DFT results

* LiMgAlH6 (lithium magnesium aluminum hydride) (space group P321), (01-11) facet: DFT (r2SCAN) γ_surf 0.7 J/m2
* intermetallic AcAl2 (space group P63/mmc): DFT (r2SCAN) solar absorptance of a flat surface 34 %, localized surface plasmon resonance quality factor −ε1/ε2 at 250 nm 1.58, reflectance R at λ = 250 nm 71 %, ΔR between polarizations at 250 nm 1 points
* CaMn2P2 (calcium manganese phosphide) (space group P-3m1): DFT (r2SCAN) effective hole mass mh* along the direction of largest mass 1.42 m0, energy separation between the highest and second-highest valence bands at the VBM k-point 0.00 eV, smallest vertical gap to the next band up among states near the conduction band edge 0.96 eV, smallest energy separation to the next band among states near the valence band maximum 0.00 eV
* CaBeGe (space group P4/nmm): r2SCAN+rVV10 theoretical density 3.65 g/cm^3, E_compound − E_competing phases 64 meV atom⁻¹, cohesive energy 3.85 eV atom⁻¹, N(EF) 0.10 per eV per atom
* β-SrSi2 (space group I41/amd): DFT (r2SCAN) magnetic moment 0.0 μB per atom
* MgGa2Te4 (magnesium gallium telluride) (space group I-4): r2SCAN+rVV10 static εr 10
* SrTiCl6 (strontium titanium chloride) (space group P1): an optimally tuned hybrid with spin-orbit coupling computed energy band gap 4.9 eV
* intermetallic Na2Cd11 (space group Pm-3): DFT (r2SCAN) theoretical density 7.20 g/cm^3, E_compound − E_competing phases -3 meV atom⁻¹, cohesive energy 1.17 eV atom⁻¹, N(EF) 0.28 per eV per atom
* tungsten bronze K2LaNb5O15: DFT (r2SCAN) E_form -3.0 eV atom⁻¹
* Sn(NH3)2Br2 (space group C2): DFT (r2SCAN) mean atomic volume 16 Å^3/atom
* Rb2Te (rubidium telluride) (space group P63/mmc): r2SCAN+rVV10 theoretical density 4.00 g/cm^3, E_compound − E_competing phases 10 meV atom⁻¹, cohesive energy 2.58 eV atom⁻¹ [experiment: Rb2Te (phase not stated): density 3.62 g/cm³ (pycnometric)]
* Pb2SiSe4 (space group Pnma): r2SCAN+rVV10 mean atomic volume 28 Å^3/atom [experiment: Pb2SiSe4 (P21/c): volume 27.97 Å³/atom (diffraction)]
* BaICl (space group Pnma): DD-r2SCANH with spin-orbit coupling computed energy band gap 5.6 eV
* LiTh2N3 (space group Immm): r2SCAN+rVV10 mean atomic volume 17 Å^3/atom
* KZr2Te3 (space group P-6m2): DFT (r2SCAN) (remark: the magnetic order is undecided) max. atomic moment 0.33 Bohr magnetons, magnetization 0.07 T, abs((N_↑ − N_↓)/(N_↑ + N_↓)) at EF 33 %, FM stabilisation energy against the most favourable competing order 0.0 meV per magnetic atom
* CuF3 (copper fluoride) (space group R-3c): DFT (r2SCAN) E_form -1.7 eV atom⁻¹